Computed values

Compound & Space group & System & experimental value & Method & Remark & Result \\
\hline
BaSr$_2$Te$_3$ & C2/c & - & - & HSE12s & doubtful & m$_e$* 0.36 m0 \\
TlSe-type InGaTe2 & I4/mcm & Re substituting for Ga, 1 in 8 & - & HSE & - & theoretical largest eigenvalue gap in the neighborhood of the Fermi level 0.343 eV; theoretical energy gap between occupied and unoccupied states 0.000 eV \\
lithium aluminum selenide & I-42d, #122 & - & - & PET-OMAD-S+D3(BJ) (machine-learned potential) & - & E$_f$ -1.0 eV per atom \\
Ba2Ga3Si & P-6m2 & (11-20) surface, 8.6 Å film & - & BLYP & - & electronic DOS in a window of about ±0.2 eV centered on the Fermi energy 0.580 states/eV per atom \\
Hf$_2$PdH$_2$ & I4/mmm & - & - & r²SCAN & - & electronic DOS in a window of about ±0.2 eV centered on the Fermi energy 0.646 states/eV per atom \\
RhMn$_3$Te$_8$ & R$\bar{3}$m & - & - & r2SCAN+rVV10 & - & electronic DOS in a window of about ±0.4 eV centered on the Fermi energy 0.395 states/eV per atom; spin polarization near the Fermi level 40.55 %; highest spin moment of any atom 3.616 μ_B \\
W$_3$Se$_2$Te$_4$ & P$\bar{6}$m2 & substitutional Cl impurity at the Te site (site 1 of 2), site fraction 1/16 & - & DFT-LDA & - & theoretical largest eigenvalue gap in the neighborhood of the Fermi level 0.225 eV; theoretical energy gap between occupied and unoccupied states 0.000 eV \\
Sn$_3$GeSi$_2$ & I$\bar{4}$m2 & - & - & HSE & - & theoretical largest eigenvalue gap in the neighborhood of the Fermi level 0.791 eV; theoretical energy gap between occupied and unoccupied states 0.791 eV \\
double perovskite strontium yttrium tantalate & - & substitutional Ru impurity at the Ta site, site fraction 1/4 & undoped Sr2YTaO6 (P21/c): optical gap 4.7 eV (at room temperature, from the onset of optical absorption) & PBE0 & - & theoretical largest eigenvalue gap in the neighborhood of the Fermi level 3.774 eV; theoretical energy gap between occupied and unoccupied states 3.774 eV; total spin moment per cell 3 μ_B \\
Fe$_2$NiGa(110) surface & F$\bar{4}$3m & 6.0 Å thin film & - & GGA-PBEsol & - & surface energy σ 2.2 J/m^2 \\
Ta2N & P-31m & - & - & HSE & - & electronic DOS in a window of about ±0.4 eV centered on the Fermi energy 0.277 states/eV per atom \\
SrZnO$_2$ (strontium zinc oxide) & P3$_1$21 & substitutional F impurity at the O site, site fraction 1/18 & - & SevenNet-0 (machine-learned potential) & - & substitutional energy -0.6 eV \\